First-principles data

Within GFN1-xTB (tight binding), B1 GaN is found to have an energy difference ΔE with respect to the wurtzite phase of 381.3 meV per atom.
orthorhombic europium aluminum sulfide EuAl2S4 (Cccm) was studied in PBE+U, where its maximum local spin moment equals 6.740 μ_B.
monoclinic GaAl5N3P3 (Cm) (-1% (001) biaxial strain) was studied in MACE-MPA-0 (machine-learned potential), where its energy relative to the unstrained structure equals 1.417 meV per atom and its mean in-plane normal stress in the tension-positive convention equals -1.510 GPa.
Within DFT (PBE), ZrTi7N4 (Amm2) (-3% uniaxial strain along [001]) is found to have a softest optical mode frequency at q = 0 (negative if unstable) of 70.72 cm^-1.
cubic CaF2 (+1% axial strain in the [001] direction) was studied in PBE+D3(BJ), where its mean atomic volume equals 13.7 Å³/atom. In the lab, unstrained CaF2 (Fm-3m) shows a volume of 13.59 Å³/atom (diffraction).
Within DFT (PBE), trigonal gallium indium nitride Ga2InN3 (P-3m1) (+2% uniaxial deformation along [11-20], cell otherwise fixed) is found to have an energy relative to the unstrained structure of 4.331 meV per atom and an axial stress under uniaxial loading (tensile positive) of 6.443 GPa.
Within rSCAN, Cr4GaAlC2 (P-6m2) is found to have a DOS within ~0.2 eV of EF of 0.755 states/eV per atom.
Within DFT-LDA, trigonal intermetallic WTa2 (P-3m1) is found to have a mean atomic volume of 16.5 Å³/atom.
tetragonal barium strontium hafnium oxide BaSrHf2O6 (P4/mmm) (+2.4% axial strain in the [001] direction) was studied in DFT (PBEsol), where its energy relative to the unstrained structure equals 7.397 meV per atom and its axial stress under uniaxial loading (tensile positive) equals 6.988 GPa.
Within optB88-vdW, LiIrAl2 (Fm-3m) is found to have a mean atomic volume of 13.8 Å³/atom. In experiments on it, the volume is 13.54 Å³/atom (diffraction).
Ru3IrO8 (Cmmm) (+1% biaxial strain in the (010) plane) was studied in MACE-MPA-0 (machine-learned potential), where its energy relative to the unstrained structure equals 3.257 meV per atom and its mean in-plane normal stress in the tension-positive convention equals 4.731 GPa.
monoclinic hafnium molybdenum oxide HfMoO5 (Pm) was studied in PW91 (remark: doubtful: it includes the strain energy of another functional's geometry), where its formation energy equals -2.53 eV per atom.
monoclinic In2B3N3P2 (Cm) (pressure: 5 GPa) was studied in DFT (PBE), where its calculated E_gap equals 0.50 eV.
Within PBE+D3(BJ), ReSSe (P-1) (+1% biaxial strain in the (001) plane) is found to have a longest center-to-vertex distance in the Se coordination polyhedron of 2.634 angstrom and an ε⊥ (normal to the (001) plane) of -1.064 %.
monoclinic Na2H2AsI (Pm) was studied in DFT (PBE), where its calculated minimum direct band gap equals 0.486 eV.
cubic TlO4Cl (F-43m) was studied in DFT-LDA, where its CBM effective mass equals 0.75 m0.
cubic zirconium selenide ZrSe2 (Fm-3m) was studied in r2SCAN+D3(BJ), where its formation energy equals -1.24 eV per atom.
WMoS3Se (P3m1) (+6.75% shear strain between [1-100] and [11-20]) was studied in PBEsol0, where its calculated minimum direct band gap equals 2.959 eV.
Within DFT (PBEsol), L10 NiFe (P4/mmm) (+1% biaxial strain in the (001) plane) is found to have a mean atomic volume of 10.9 Å³/atom. As measured, unstrained NiFe (P4/mmm) has a volume of 11.49 Å³/atom (diffraction).
hexagonal hafnium titanium aluminum nitride Hf2Ti2AlN3 (P63/mmc) (-2% (0001) biaxial strain) was studied in r2SCAN meta-GGA, where its DOS within ~0.4 eV of EF equals 0.242 states/eV per atom and its mean in-plane normal stress in the tension-positive convention equals -8.924 GPa.
Within HSE06@PBE, orthorhombic RbMgHBr2 (Pmmm) is found to have a calculated E_gap of 5.20 eV.
Within DFT (PBE), Hf2Ti2Si3Ge (Pm) (+3.6% shear strain between [001] and [010]) is found to have a calculated E_gap of 0.00 eV.
tetragonal intermetallic YAu2 (I4/mmm) was studied in r2SCAN meta-GGA, where its softest optical mode frequency at q = 0 (negative if unstable) equals 72.16 cm^-1.
Within WC, a sheet of CdI2 (+0.75% biaxial strain in its plane) is found to have a softest optical mode frequency at q = 0 (negative if unstable) of 55.10 cm^-1.